With r²SCAN, we obtain for rhombohedral LiBiO3 (R-3, No. 148) (remark: doubtful: it includes the strain energy of another functional's geometry) a formation energy of -1.32 eV/atom.
Experimentally, HgTe (F-43m) has a band gap of 0.0 eV (300 K). With HSE, we obtain for HgTe (P3221) a theoretical smallest direct gap of 1.052 eV.
As measured, HfSiO4 (I41/amd) has a volume of 10.73 Å³/atom (diffraction). With GGA-PBE, we obtain for HfSiO4 (F222) a volume of 18.9 Å³/atom.
With GGA-PBEsol, we obtain for RbAgI2 (P-3m1) (remark: without LO-TO splitting) a highest zone-center phonon frequency of 97 cm-1.
With GGA-PBEsol, we obtain for orthorhombic ordered Hf0.75Ti0.25O2 (Amm2, No. 38) (constrained to the Hf3ZrO8 lattice) (remark: doubtful) a mean electron effective mass of 2.58 m_e.
With PET-OMAD-S (machine-learned potential), we obtain for InGaAlN3 (Cm) a volume of 12.3 Å³/atom.
With GGA-PBEsol, we obtain for Pb3SnS4 (P4/mmm) (+2.4% biaxial strain in the (110) plane, other dimensions held) (remark: doubtful: the k-mesh, or the interpolation on it, may be too coarse) a mean distance to the nearest neighbour of 2.930 Å, a shortest distance from Pb to its first shell of neighbours of 2.930 Å and a longest distance from Pb to its first shell of neighbours of 3.071 Å.
With DFT-LDA, we obtain for monoclinic TiPtSe4 (P2_1/m, No. 11) (constrained to the SnPtSe4 lattice) a theoretical band gap of 0.00 eV.
With PBE+D3(BJ), we obtain for SnPtSe4 (P2/m) (on the lattice of SnPtS4) a density of states within about 0.2 eV of the Fermi level of 0.109 states/eV per atom.
With GGA-PBEsol, we obtain for tetragonal PbCaHf2O6 (P4/mmm, No. 123) (external pressure of 3 GPa) a volume of 13.4 Å³/atom.
With PET-OMat-S (machine-learned potential), we obtain for monoclinic HfO2 ([100], [010] shear strain component = +5.4%) an energy relative to the unstrained cell of 13.69 meV/atom and a shear stress of 6.827 GPa.
Calculations on a freestanding sheet of ScBiSb2Te6 (under an in-plane biaxial strain of +1%) with r²SCAN (remark: doubtful) yield an electron affinity of 3.99 eV.